When BiTeSe (C2/m) is calculated with DFT-r2SCAN, the volumetric mass density is 7.136 g cm⁻³, the nearest-neighbor distance averaged over all atoms is 2.703 Å, the lattice parameter a is 11.49 Å, the cell length b is 4.359 Å, the c-axis lattice parameter is 9.252 Å and the ∠(a, c) of the conventional cell is 123.4 degrees. When SrYZn2Ga2 (P-3m1) is calculated with DFT-r2SCAN, the c-axis resistivity scaling figure of merit (ρ_0λ) is 25.20 10⁻¹⁶ Ω m². When GaAlN₂ (Pmmn) is calculated with DFT-HSE06, the calculated band gap E_g is 3.52 eV. When tetragonal rutile tin(IV) oxide ((100) plane strained biaxially by -0.75%) is calculated with PBEsol+D3(BJ)-ATM+SOC, the total energy per atom referenced to zero strain is 1.080 meV atom⁻¹ and the mean in-plane stress σ_∥ (positive = tensile) is -1.906 GPa. When YNbSe₄ (I4₁/a) is calculated with DFT-PBEsol, the electron band mass is 1.06 m_e. When IrAu3 (I4/mmm) is calculated with LDA+SOC (remark: doubtful: it includes the strain energy of another functional's geometry), the E_f is 0.33 eV atom⁻¹. When Zr3TiS8 (R-3m) is calculated with DFT (LDA), the E_f is -1.60 eV atom⁻¹. As measured, Mg3N2 (anti-bixbyite, Ia-3) has a band gap of 2.8 eV. We ran r²SCAN+D4 on anti-B-sesquioxide-type trimagnesium dinitride and found that its calculated band gap E_g is 2.20 eV. When SiSn (Pnnm) is calculated with DFT-PBEsol, the elastic Debye temperature θ_D is 318.7 K. When NiPt₃ (R3̄m) is calculated with DFT-HSE06, the DOS near E_F (about ±0.4 eV) is 0.546 states/eV per atom, the near-E_F spin polarization is 5.05 % and the largest single-site spin moment (m_max) is 1.496 Bohr magnetons. When manganese(IV) oxide (MnO₂) (Pnnm) (at 4.5 gigapascals) is calculated with DFT-r2SCAN, the lowest zone-center optical phonon frequency (negative if imaginary) is 145.2 cm-1. When CdZn₄Se₄Te (Cm) is calculated with DFT-r2SCAN, the calculated band gap E_g is 1.44 eV. We ran rVV10 on ZrHf₂S₃Se₃ (P3m1) and found that its E_f is -1.49 eV atom⁻¹. Measurements on unstrained TiN (Fm-3m) find a plasma energy of 7 eV. When rock-salt titanium(III) nitride (Fm3̄m) ((111) plane strained biaxially by +2.4%) is calculated with DFT-PBEsol, the DOS near E_F (about ±0.2 eV) is 0.421 states/eV per atom, the average v_F is 6.958 10⁵ m/s, the Drude plasma energy ħω_p averaged over directions is 7.682 eV, the unscreened plasma energy in the basal plane is 7.569 eV, the c-axis Drude plasma frequency is 7.904 eV and the orientationally averaged ρλ figure of merit is 6.081 10⁻¹⁶ Ω m². We ran r²SCAN+D3(BJ) on V₃Cu₅ (Amm2) (remark: doubtful: it includes the strain energy of another functional's geometry) and found that its E_f is 0.15 eV atom⁻¹. When CdZn₄S₃Te₂ (R3m) ((112̄0) plane strained biaxially by +0.75%) is calculated with HISS, the calculated E_g (direct) is 1.579 eV, the total energy per atom referenced to zero strain is 0.975 meV atom⁻¹ and the mean in-plane stress σ_∥ (positive = tensile) is 0.859 GPa. We ran DFT-PBEsol on Be₂SSe (P4̄m2) (at 8 gigapascals) and found that its average volume per atom is 14.4 Å^3/atom. We ran DFT-PBEsol on IrNiCu4 (P4/mmm) and found that its DOS near E_F (about ±0.2 eV) is 0.800 states/eV per atom, its G_Hill is 70.80 GPa, its E_Hill is 190.6 GPa, its elastic stiffness constant C11 is 303.7 GPa, its elastic stiffness constant C12 is 153.4 GPa and its elastic stiffness constant C13 is 184.7 GPa. We ran DD-r²SCANH on Rb2CaI3Cl (Immm) and found that its calculated E_g (direct) is 6.502 eV. When Ir₄PdAuZn₆ (I4/mmm) is calculated with DFT-PBEsol, the lowest zone-center optical phonon frequency (negative if imaginary) is 64.51 cm-1. When CsKNaSb (P3̄m1) is calculated with DFT-HSE06, the E_f is -0.49 eV atom⁻¹. We ran r²SCAN+D3(BJ) on HfZrTiTeS5 (P1) (remark: doubtful) and found that its electron band mass is 0.68 m_e. When Hg5S2Se2Te (R3m) is calculated with DFT-r2SCAN, the average volume per atom is 29.2 Å^3/atom. We ran MACE-MPA-0 (machine-learned potential) on CaSn2Te3 (P-3m1) and found that its average volume per atom is 33.3 Å^3/atom. We ran DFT-r2SCAN on Li₃H₃P₂ (Pm) and found that its volumetric mass density is 1.225 g cm⁻³, its nearest-neighbor distance averaged over all atoms is 1.779 Å, its lattice parameter a is 4.637 Å, its cell length b is 4.325 Å, its c-axis lattice parameter is 5.800 Å and its ∠(a, c) of the conventional cell is 90.74 degrees. We ran DFT-PBEsol on RbKAu₂Se₂ (P3̄m1) and found that its average volume per atom is 27.7 Å^3/atom. We ran rev-vdW-DF2 on Be2Cd3Se5 (R3m) (on the lattice of Be2Zn3Se5) and found that its calculated band gap E_g is 1.17 eV. We ran DFT-r2SCAN on SrCaBr₄ (Cmmm) and found that its average volume per atom is 36.5 Å^3/atom. In the lab, unstrained TeO2 (alpha-TeO2 (paratellurite), P41212) shows a smallest direct gap of 3.79 eV (powder, diffuse reflectance spectroscopy). When tellurium(IV) oxide (TeO₂) (Fdd2) (shear strain of +3% between the [100] and [010] directions) is calculated with DFT-PBEsol (remark: doubtful: it relaxed to a cell whose proportions differ from the given one's by over 8%), the calculated E_g (direct) is 3.628 eV. When ZrTi (P-3m1) (4 + 4 superlattice) is calculated with WC, the DOS near E_F (about ±0.4 eV) is 1.337 states/eV per atom. We ran DFT-PBEsol on K₂NaN₉ (C2/m) and found that its mean K–neighbor distance (6 nearest neighbors) is 2.816 Å and its mean Na–neighbor distance (6 nearest neighbors) is 2.545 Å. When VTaCSe2 (P3m1) is calculated with HSE06+D3(BJ), the lowest zone-center optical phonon frequency (negative if imaginary) is 117.6 cm-1.